When Pb$_3$CdZr$_5$ [P6$_3$/mcm, hexagonal] is calculated with DFT (r2SCAN), the volume is 22.8 Å³/atom.

We ran r2SCAN+D3(BJ) on NbNiTe5 [Cmcm] and found that its density of states within about 0.4 eV of the Fermi level is 0.323 states/eV per atom.

We ran HSEsol on In$_3$Ag$_2$ [C2/m, monoclinic] and found that its calculated band gap is 0.00 eV.

We ran DFT (r2SCAN) on the (110) Ni$_2$Ti$_{13}$ surface [P$\bar{1}$, triclinic] (8.3 Å film) and found that its density of states within about 0.2 eV of the Fermi level is 1.222 states/eV per atom.

When a neutral missing O atom in GaSc$_3$O [Pm$\bar{3}$m, cubic] (40-atom cell, from the pure elements) is calculated with hybrid DFT (HSE06) (remark: doubtful: it includes the strain energy of another functional's geometry), the formation energy is 6.60 eV.

When the (100) surface of VRh2Pt [Ama2] (4.3 Å film) is calculated with PET-OMat-S (machine-learned potential), the surface energy is 1.91 J/m2.

We ran DFT (r2SCAN) on substitutional Zn on the Ag site in Ag$_3$Pt [Pm$\bar{3}$m, cubic] (1 in 24) and found that its substitution energy is -0.76 eV.

We ran r2SCAN+D3(BJ) on substitutional Au on the Hg site in montroydite (mercury(II) oxide) [Pnma, orthorhombic] (1 in 16) and found that its calculated widest gap near the Fermi level is 0.511 eV and its calculated gap between filled and empty levels is 0.511 eV. In the lab, undoped HgO (Pnma) shows a band gap of 2.2 eV (at an unstated temperature).

When the (010) MoW$_3$V$_3$ surface [P$\bar{1}$, triclinic] (12.6 Å film) is calculated with r2SCAN+SOC, the work function is 4.08 eV.

When PbSn$_2$Sr$_3$Ba$_3$Ge$_3$ [C2, monoclinic] is calculated with r2SCAN+rVV10+SOC (remark: doubtful: it includes the strain energy of another functional's geometry), the formation energy is -0.76 eV/atom.

We ran optPBE-vdW on the (100) surface of SrRh2Sn2 [P4/nmm] (6.8 Å film) and found that its calculated band gap is 0.00 eV.

We ran vdW-DF-C09 on As substituting for S (site 2 of 2) in Hf2TaS4Se2 [P-3m1] (1 in 16) and found that its density of states within about 0.4 eV of the Fermi level is 0.283 states/eV per atom.

When the (001) surface of AuAgSn2 [P21/m] (7.0 Å film) is calculated with hybrid DFT (HSE06), the calculated band gap is 0.00 eV.

We ran mBEEF on the (11-20) surface of ScAlN2 [P3m1] (8.3 Å film) (remark: doubtful: it includes the strain energy of another functional's geometry) and found that its surface energy is 1.45 J/m2.

When W$_2$MoNb [Imm2, orthorhombic] is calculated with OFR2, the density of states within about 0.4 eV of the Fermi level is 0.445 states/eV per atom and the energy of mixing from NbMo3 and NbW3 in the Immm structure is 10.27 meV/atom.

We ran DFT (r2SCAN) on the (001) surface of CaPtGe [P213] (12.9 Å film) and found that its mean distance to the nearest neighbour is 2.602 Å, its distance between the film's outermost nuclei is 12.15 Å and its shortest distance between two atoms is 2.364 Å.

When a neutral missing Ta atom (site 5 of 5) in WTa$_5$CN$_5$ [Pm, monoclinic] (24-atom cell) is calculated with DFT (r2SCAN), the density of states within about 0.4 eV of the Fermi level is 0.235 states/eV per atom.

When a (10$\bar{1}$1) slab of CaTiO$_3$ (calcium titanate) [R$\bar{3}$, rhombohedral] (8.7 Å film) is calculated with r2SCAN+rVV10, the ionization energy is 5.11 eV.

We ran HSE06+D3(BJ) on substitutional S on the Br site in NbOCl$_2$Br [C2, monoclinic] (1 in 6) and found that its calculated gap between filled and empty levels is 1.818 eV, its net spin moment of the cell is 1 μB and its largest spin moment on one atom is 0.653 μB.

When substitutional Sc on the Y site (site 3 of 4) in Sn$_8$CuY$_4$ [Pmm2, orthorhombic] (1 in 8) is calculated with hybrid DFT (HSE06), the substitution energy is 0.61 eV.

We ran DFT (PBEsol) on the (100) AuPt$_2$Ca$_3$ surface [Cmmm, orthorhombic] (7.4 Å film) and found that its surface energy is 0.79 J/m2.

When FrKI2 [R-3m] is calculated with DFT (PBEsol), the lowest optical phonon at the zone centre (negative if imaginary) is 45.86 cm⁻¹.

We ran TM on a neutral F interstitial in BaLaNO [Pmc21] (32-atom cell, from the pure elements) (remark: doubtful: it includes the strain energy of another functional's geometry) and found that its formation energy is -4.55 eV.

When the (11$\bar{2}$0) Bi$_2$Hg surface [P$\bar{3}$m1, trigonal] (9.0 Å film) is calculated with PET-MAD-S 1.6 (machine-learned potential), the surface energy is 0.32 J/m2.

We ran r2SCAN+rVV10 on the (010) Ni$_5$Ru surface [Pmmn, orthorhombic] (3.7 Å film) and found that its calculated band gap is 0.00 eV.

We ran DFT (PBEsol) on a (101)-oriented slab of HgTi (about 14 Å thick, with Ag for the outermost Hg) (remark: doubtful) and found that its net magnetic moment is 0.14 μB/atom.

We ran DFT (r2SCAN) on the (100) surface of KAgInCl6 [C2] (6.9 Å film) and found that its surface energy is 0.15 J/m2.

We ran HSEsol on a (100) slab of LaOBr (lanthanum oxybromide) [P4/nmm, tetragonal] (12.3 Å film) and found that its electron affinity is 1.28 eV.

When the (110) ZnNi$_2$V surface [P4/mmm, tetragonal] (5.4 Å film) is calculated with hybrid DFT (HSE06), the calculated band gap is 0.00 eV.

We ran DFT-LDA on substitutional Sn on the In site (next to 2 As and 2 Sb) in Al$_3$In$_3$As$_4$Sb$_2$ [Cm, monoclinic] (1 in 9) (remark: doubtful: it includes the strain energy of another functional's geometry) and found that its substitution energy is 0.70 eV.

When a 2D slab of NbZr$_2$Se$_6$ is calculated with r2SCAN+D3(BJ)-ATM (remark: doubtful), the density of states within about 0.4 eV of the Fermi level is 0.424 states/eV per atom.

When Ca$_6$SeTe$_4$S [C2/m, monoclinic] is calculated with DFT (r2SCAN) (remark: doubtful), the mean electron effective mass is 0.39 m_e.